{"compound": "RhIrO₄", "space_group": "Cmmm", "system": "under 8 GPa pressure", "method": "PET-OMAD-S (machine-learned potential)", "remark": "without LO-TO splitting", "maximum zone-center phonon frequency (no LO-TO splitting) [cm^-1]": 783}
{"compound": "AgPb₃", "space_group": "I4/mmm", "system": "(100)-plane biaxial strain: +1.5%", "method": "DFT (PBEsol)", "mean density of states in a window of roughly ±0.2 eV centred on EF [states/eV per atom]": 0.411, "mean Fermi velocity ⟨vF⟩ [10⁵ m/s]": 9.897, "strain energy [meV atom⁻¹]": 0.205, "average in-plane normal stress (+ tensile, − compressive) [GPa]": -0.014}
{"compound": "Mo₄MnFeB₄", "space_group": "P4/m", "method": "DFT (PBEsol)", "magnetization M [μB per atom]": 0.39}
{"compound": "In₃AlN₄", "space_group": "P3m1", "method": "r2SCAN meta-GGA", "lattice parameter along the a axis [angstrom]": 3.430, "c-axis length [angstrom]": 11.21, "calculated density [g cm⁻³]": 6.217, "average nearest-neighbor distance [angstrom]": 2.051}
{"compound": "RuPdPtNi", "space_group": "Pmmm", "method": "revPBE", "mean density of states in a window of roughly ±0.2 eV centred on EF [states/eV per atom]": 1.509, "mean Fermi velocity ⟨vF⟩ [10⁵ m/s]": 2.973}
{"compound": "Mg3Sn", "space_group": "Pm-3m", "method": "DFT (PBEsol)", "calculated density [g cm⁻³]": 3.624, "average nearest-neighbor distance [angstrom]": 3.143, "lattice parameter along the a axis [angstrom]": 4.445, "average nearest-neighbor distance at the 12-coordinate Sn site [angstrom]": 3.143, "observed": "Mg3Sn (Pm-3m): a = 4.53 Å (nanostructure, aberration-corrected STEM)"}
{"compound": "Zn₆Se₃TeS₂", "space_group": "P2", "method": "DFT (PBEsol)", "calculated E_gap [eV]": 0.48}
{"compound": "antifluorite K₂Te", "method": "r²SCAN+D4", "incompressibility [GPa]": 15}
{"compound": "In3GaP4", "space_group": "P-43m", "method": "MACE-MPA-0+D3(BJ) (machine-learned potential)", "minimum optical phonon frequency ω_min at the Γ point (imaginary modes negative) [cm^-1]": 65.56}
{"compound": "NaYF₄", "space_group": "R3̄m", "method": "revTPSS", "average electron effective mass [m₀]": 0.56}
{"compound": "Pb₂ZrRuO₆", "space_group": "R3m", "system": "in the unit cell of Pb₂ZrSnO₆", "method": "DFT (PBE)", "magnetization M [μB per atom]": 0.20}
{"compound": "V2WMoTe8", "space_group": "Pmm2", "system": "+0.75% biaxial strain in the (010) plane", "method": "rev-vdW-DF2", "longest Te bond length in the first coordination shell [angstrom]": 2.750, "εzz (z normal to the (010) plane) [%]": -0.438}
{"compound": "SrCu₂TiSe₄", "space_group": "Ama2", "method": "DFT (PBEsol)", "mean atomic volume [Å^3/atom]": 23.4}
{"compound": "MgSnO₂", "space_group": "Imma", "system": "uniaxial strain ε = -1.2% along [010]", "method": "PBE+D3(BJ)", "average electron effective mass [m₀]": 0.32}
{"compound": "RuFe₆", "space_group": "C2/m", "method": "DFT (PBEsol)", "E_form [eV per atom]": 0.08}
{"compound": "Mg₂Cd₂Te₃Se", "space_group": "C2", "system": "(001)-plane biaxial strain: -1%", "method": "PW91", "average electron effective mass [m₀]": 0.14}
{"compound": "ScTaSb2Cl2", "space_group": "P2/m", "system": "at 6 GPa", "method": "PBE+D3(BJ)", "mean atomic volume [Å^3/atom]": 20.6}
{"compound": "GaAlSb₂", "space_group": "R3m", "method": "DFT-LDA", "remark": "without LO-TO splitting", "maximum zone-center phonon frequency (no LO-TO splitting) [cm^-1]": 325}
{"compound": "Ca2Mn2O5", "space_group": "Pbam", "method": "r2SCAN meta-GGA", "remark": "not the ground state", "mean atomic volume [Å^3/atom]": 11.5}
{"compound": "TaWMo₂Se₈", "space_group": "P3m1", "system": "(0001)-plane biaxial strain: -1%", "method": "PBE+D3(BJ)", "lattice parameter along the a axis [angstrom]": 3.284, "c-axis length [angstrom]": 25.48, "calculated density [g cm⁻³]": 8.293, "average nearest-neighbor distance [angstrom]": 2.540, "shortest Mo–neighbor distance in the first coordination shell [angstrom]": 2.528, "longest Mo bond length in the first coordination shell [angstrom]": 2.529}
{"compound": "Ru₂PdNiSi₄", "space_group": "Pm", "method": "SCAN", "remark": "doubtful: it includes the strain energy of another functional's geometry", "E_form [eV per atom]": -0.62}
{"compound": "Mg2Zn3O5", "space_group": "Imm2", "system": "+1% biaxial strain in the (001) plane", "method": "DFT (PBEsol)", "remark": "doubtful", "hole conductivity effective mass (directional harmonic mean) [m₀]": 1.294}
{"compound": "WMoN₂", "space_group": "P3̄m1", "system": "uniaxial strain ε = +1% along [0001]", "method": "r2SCAN meta-GGA", "mean density of states in a window of roughly ±0.2 eV centred on EF [states/eV per atom]": 0.440, "mean Fermi velocity ⟨vF⟩ [10⁵ m/s]": 7.458}
{"compound": "TiTaO₄", "space_group": "P4̄m2", "system": "in the unit cell of ScTaO₄", "method": "rSCAN", "magnetization M [μB per atom]": 0.16}
{"compound": "fcc Cu", "method": "DFT (PBEsol)", "mean atomic volume [Å^3/atom]": 11.4, "observed": "volume 11.81 Å³/atom (diffraction)"}
{"compound": "Mo₂VReS₈", "space_group": "Pmm2", "method": "DFT-LDA", "mean density of states in a window of roughly ±0.4 eV centred on EF [states/eV per atom]": 0.384}
{"compound": "SiO₂", "space_group": "P6₂22", "system": "under 2.5 GPa pressure", "method": "TPSS", "average electron effective mass [m₀]": 0.53, "observed": "SiO2 (amorphous): electron mass 0.5 m_e (film, tunnelling effective mass, thermally grown thin oxide, Fowler-Nordheim tunnelling)"}
{"compound": "Pb2HfTiO6", "space_group": "I4mm", "system": "-2% biaxial strain in the (100) plane", "method": "r2SCAN meta-GGA", "hole conductivity effective mass (directional harmonic mean) [m₀]": 0.506, "strain energy [meV atom⁻¹]": 9.261, "average in-plane normal stress (+ tensile, − compressive) [GPa]": -5.518}
{"compound": "cerussite (PbCO3)", "space_group": "Pnma", "system": "+2% biaxial strain in the (001) plane", "method": "HSE06@PBE", "calculated E_gap [eV]": 4.94, "observed": "unstrained PbCO3 (Pnma): band gap 4.4 eV"}
{"compound": "Sc5BN6", "space_group": "P3m1", "method": "rev-vdW-DF2", "remark": "doubtful: it includes the strain energy of another functional's geometry", "E_form [eV per atom]": -1.49}
{"compound": "In₂AlP₃", "space_group": "I4̄m2", "method": "PBE+D3(BJ)", "mean atomic volume [Å^3/atom]": 23.9}
{"compound": "HfGe₅N₈", "space_group": "R3̄m", "method": "DFT-LDA", "mean atomic volume [Å^3/atom]": 10.4}